DFT results

- tetragonal HfSiC2 [P-4m2], P atom occupying a Si lattice site (PSi), 1 in 8: HSE06 hybrid DFT substitution energy E_sub 1.21 eV
- trigonal Eu2H3Cl [P-3m1], Se atom occupying a Cl lattice site (SeCl), 1 in 4: r2SCAN meta-GGA cell spin magnetic moment 55 μ_B, largest single-site spin moment (m_max) 6.696 μ_B
- orthorhombic AgHgSI(010) slab [P2_12_12_1], 11.3 Å film: r2SCAN meta-GGA surface energy σ 0.13 J/m2
- Ga4TeSeS2, Sb atom occupying a Se lattice site (SbSe) in a sheet, 1 in 4: AM05 (remark: doubtful) ionization potential 5.12 eV
- hexagonal U-Pt-Al compound UPtAl(10-10) slab [P-62m], 5.9 Å film: PBEsol+SOC work function φ 3.08 eV
- LaCu5 [F-43m], neutral H interstitial, 24-atom cell, La-rich: SCAN+rVV10 (remark: doubtful: it includes the strain energy of another functional's geometry) defect formation enthalpy ΔHf -0.17 eV
- L12 TiIr3 [Pm-3m], Mo substituting for Ir, 1 in 24: optB88-vdW DOS within ~0.4 eV of EF 0.758 states/eV per atom
- monoclinic Sc-Co compound Sc5Co2(001) slab [C2/c], 9.5 Å film: r2SCAN meta-GGA DOS within ~0.2 eV of EF 0.962 states/eV per atom
- tetragonal Ca-Pd-Ag compound Ca3Pd2Ag [P4/mmm]: HSE06 hybrid DFT (remark: doubtful: it includes the strain energy of another functional's geometry) formation energy -0.59 eV atom⁻¹
- trigonal SnGe2Te3 [P3m1], sheet, 2 layers: TASK computed Eg 0.00 eV
- cubic Ta-W-Mo compound TaW2Mo(110) slab [F-43m], 11.2 Å film: DFT (PBEsol) surface energy σ 3.35 J/m2
- tetragonal Sr-Ca-Mg compound Sr2CaMg3(110) slab [P4/mmm], 8.6 Å film: r2SCAN+rVV10 DOS within ~0.2 eV of EF 0.945 states/eV per atom
- C15 NbCo2, Sn atom occupying a Co lattice site (SnCo), 1 in 16: DFT (PBEsol) substitution energy E_sub 0.57 eV
- triclinic La-Ni-Cu compound LaNiCu2(001) slab [P-1], 12.0 Å film: HSE06 hybrid DFT DOS within ~0.2 eV of EF 0.469 states/eV per atom
- tetragonal Sc-Ru-In compound Sc5Ru4In(101) slab [P4/mmm], 12.6 Å film: HSE06 hybrid DFT (remark: doubtful: it includes the strain energy of another functional's geometry) surface energy σ 2.06 J/m2
- Ta-Rh compound Ta8Rh, (110) film, about 14 Å thick, with V for the outermost Ta: r2SCAN meta-GGA (remark: doubtful) work function φ 4.20 eV
- rhombohedral Sn4SbP2 [R-3m]: HISS (remark: doubtful) DOS within ~0.2 eV of EF 0.272 states/eV per atom
- L12 Ni3Ge [Pm-3m], Au substituting for Ni, 16.7% Au: r2SCAN+SOC DOS within ~0.4 eV of EF 0.559 states/eV per atom
- monoclinic W-Al compound W5Al [C2/m]: HISS DOS within ~0.4 eV of EF 0.369 states/eV per atom
- tetragonal W-Co-Ni compound WCo2Ni(100) slab [I-4m2], 7.1 Å film: optPBE-vdW magnetic moment per atom 0.37 μ_B/atom
- tetragonal Mn-Hg compound Mn2Hg5(100) slab [P4/mbm], 9.7 Å film: HSE06 hybrid DFT computed Eg 0.00 eV
- TiVAl2 [P4/mmm], neutral V vacancy, 36-atom cell: HSE06 hybrid DFT DOS within ~0.4 eV of EF 0.472 states/eV per atom
- orthorhombic Nb-Rh-Pt compound NbRhPt3(001) slab [Cmcm], 3.9 Å film: r2SCAN meta-GGA work function φ 5.14 eV
- tetragonal W-Ag compound W4Ag [I4/m]: rMS-RPBEl DOS within ~0.4 eV of EF 0.769 states/eV per atom
- monoclinic calcium vanadium oxide (Ca3V2O8) [C2/m], Sb atom occupying a vanadium lattice site (Sb(V)), 1 in 8: DD-r2SCANH computed largest Eg near the Fermi energy 6.495 eV, computed gap between the highest occupied and lowest unoccupied levels 6.495 eV; vs experimental value: undoped Ca3V2O8 (R3c): optical gap 3.55 eV (powder, UV-vis diffuse reflectance onset)
- rhombohedral Sn2Ge2SeTe3 [R3m], Li atom occupying a Ge lattice site (LiGe) (next to 3 Se and 3 Te), 1 in 8: DFT (PBEsol) cell parameter a 4.214 Å, c 42.27 Å, mean distance between the dopant and its 6 nearest neighbours 2.904 Å, per-atom volume change ΔV/V0 -1.580 %
- orthorhombic hafnium titanium vanadium oxide (HfTi2VO8) [Immm], (001) slab, 9.9 Å film: HISS ionization potential 8.50 eV
- orthorhombic lanthanum scandium carbide (LaScC) [Pmmn], (010) slab, 18.3 Å film: r2SCAN meta-GGA ⟨dNN⟩ 2.363 Å, film thickness (nucleus to nucleus) 16.40 Å, shortest interatomic distance 2.183 Å
- monoclinic hafnium molybdenum oxide (HfMoO5) [C2/c]: HSE06 hybrid DFT (remark: doubtful: it relaxed to a cell whose proportions differ from the given one's by over 8%) computed Eg 3.66 eV
- orthorhombic Mg2BiAsO6 [Cmcm], P atom occupying an O lattice site (PO) (3-fold site), 4.17% P: DFT-LDA computed largest Eg near the Fermi energy 1.589 eV, computed gap between the highest occupied and lowest unoccupied levels 0.391 eV
- rhombohedral magnesium silver germanide (Mg4Ag3Ge) [R-3m]: DFT (PBEsol) formation energy -0.21 eV atom⁻¹
- monoclinic Ru-Cu compound RuCu5(100) slab [C2/m], 3.8 Å film: r2SCAN meta-GGA DOS within ~0.2 eV of EF 0.825 states/eV per atom